Calculated properties

We ran r²SCAN+D3(BJ) on Bi2Se2ICl (space group #8) and found that its mean bond length at the I site for 3-fold coordination is 3.238 angstrom and its mean bond length at the Cl site for 3-fold coordination is 2.941 angstrom.

When CaZn2As2 (space group #164) ((0001) in-plane biaxial strain of -1%) is calculated with GGA-PBEsol (remark: without LO-TO splitting), the highest phonon wavenumber at q = 0 (without LO–TO splitting) is 217 cm-1.

We ran OFR2 on Sc4AlN5 (space group #71) and found that its cell volume per atom is 10.8 Å^3/atom.

When Ti3S (space group Cmcm) is calculated with GGA-PBEsol (remark: without LO-TO splitting), the highest phonon wavenumber at q = 0 (without LO–TO splitting) is 393 cm-1.

When HfNi2Si2 (space group #139) is calculated with MS0, the enthalpy of formation is -0.64 eV/atom.

When HfAu2Cu (space group #123) is calculated with GGA-PBEsol, the min. optical phonon freq. at Γ (imag. as negative) is 80.49 cm-1.

When Ba3PtAu2Sb3 (space group R32) is calculated with SCAN+rVV10, the enthalpy of formation is -1.14 eV/atom.

We ran HISS on SiO2 (space group Cc) (+0.8% biaxial strain in the (010) plane) and found that its theoretical smallest valence-to-conduction band gap at the same k-point is 8.466 eV. Experiment gives unstrained SiO2 (P42/mnm) an optical gap of 8.75 eV (single crystal, 290 K, optical absorption threshold).

We ran optB86b-vdW on TaNb3 (space group #129) and found that its N(E) within ~0.2 eV of EF is 1.480 states/eV per atom.

We ran GGA-PBEsol on scheelite-type ScVO4 (space group I41/a) and found that its enthalpy of formation is -2.93 eV/atom.

When BaPt2In2 (space group #139) is calculated with r2SCAN meta-GGA, the enthalpy of formation is -0.79 eV/atom.

When TiPd2O6 (space group #162) is calculated with MACE-MPA-0 (machine-learned potential), the enthalpy of formation is -1.30 eV/atom.

We ran GGA-PBEsol on CaBi2O6 (space group #162) ((0001) in-plane biaxial strain of +1%) and found that its min. optical phonon freq. at Γ (imag. as negative) is 72.43 cm-1.

We ran r2SCAN meta-GGA on Na3ClBr2 (space group #164) (external pressure of 0.5 GPa) and found that its cell length a is 4.100 angstrom, its unit-cell parameter c is 10.04 angstrom, its D_calc is 3.002 g/cc, its ⟨dNN⟩ is 2.883 angstrom and its Na-site bond length averaged over the 6 nearest neighbours is 2.900 angstrom.

We ran HSE06 hybrid DFT on BaInN (space group #129) and found that its min. optical phonon freq. at Γ (imag. as negative) is 58.26 cm-1.

When NiSnO2 (space group #194) is calculated with BLYP (remark: not the ground state), the N(E) within ~0.2 eV of EF is 0.622 states/eV per atom, the spin polarization near EF is 71.10 % and the highest spin moment of any atom is 1.197 μB.